DFT results

Crystal & Space group & Method & Formation energy [eV per atom] & measured \\
\hline
Hf$_2$ZrSeTe$_5$ & No. 156 & rVV10 & -0.9 & - \\
Zr2Ga & P63/mmc & r2SCAN+rVV10 & -0.5 & Zr2Ga (I4/mcm): formation enthalpy -160 kJ/mol (give or take 0.022, by direct synthesis calorimetry) \\